Calculated properties

[r2SCAN+rVV10] SrSnSb2 (space group I-42d) (remark: without spin-orbit coupling): calculated bandgap = 0.08 eV
[r²SCAN] Ga2AlAs3 (space group Cmc2_1), (010) slab: E_surf = 0.66 J m⁻²
[r²SCAN] Rb6Cr7Te10 (space group Amm2), (120) surface: E_surf = 0.23 J m⁻²
[r²SCAN] KLu2CuO4 (space group P-3m1): enthalpy of formation = -2.79 eV/atom
[r²SCAN] NaBa2GaSe4 (space group Pnma): ρ = 4.68 g/cm³, signed distance to the hull of all other phases (positive above) = 61 meV atom⁻¹, cohesive energy = 3.93 eV/atom
[r²SCAN] K8Pd6Se13 (space group R-3m): cell volume per atom = 27.6 Å³/atom
[r2SCAN+rVV10] La5Sn3O (space group P6_3/mcm): ρ = 6.82 g/cm³, signed distance to the hull of all other phases (positive above) = 32 meV atom⁻¹, cohesive energy = 5.24 eV/atom, electronic DOS g(EF) = 0.47 per eV per atom
[r²SCAN] TaVB2 (space group Amm2): shear modulus = 230 GPa, Young's modulus E = 547 GPa
[r²SCAN] BaBiO3 (space group Pm-3m): cell volume per atom = 16.7 Å³/atom [experiment: BaBiO3 (C2/m): volume = 16.35 Å³/atom (diffraction)]
[r²SCAN] Zn4CoFe2GaSn4N12 (space group C2) (remark: the magnetic order is undecided): largest local moment = 3.48 μB, μ0M = 0.23 T, energy gain of the FM state over the most stable alternative spin configuration = -279 meV per magnetic atom
[optB86b-vdW] CuSi2 (space group Cmce): ρ = 4.53 g/cm³, signed distance to the hull of all other phases (positive above) = 214 meV atom⁻¹, electronic DOS g(EF) = 0.30 per eV per atom
[r²SCAN] Zr2NbBeB5 (space group P3m1): ρ = 6.10 g/cm³, signed distance to the hull of all other phases (positive above) = 42 meV atom⁻¹, cohesive energy = 6.74 eV/atom, electronic DOS g(EF) = 0.09 per eV per atom
[Boltzmann equation in PET-MAD, on a structure that the potential relaxed and DFT didn't] HgAl2GeAs4 (space group I-42m), temperature: 300, grain: 50: mean phonon thermal conductivity κph at room temperature and 50 nm grain size from the Boltzmann transport equation with a machine-learned interatomic potential = 3.12 W m-1 K-1
[r2SCAN+U] VB2O4 (space group Cc): shear modulus = 92 GPa, Young's modulus E = 233 GPa
[r²SCAN] Cu7MgGe8O24 (space group P2/m): bulk modulus K = 46 GPa
[r2SCAN+U] CrVO4 (space group Imma) (remark: without LO-TO splitting): top zone-centre optical mode = 871 cm⁻¹ [experiment: CrVO4 (Cmcm): highest zone-centre phonon = 930 cm⁻¹ (powder, Raman spectroscopy)]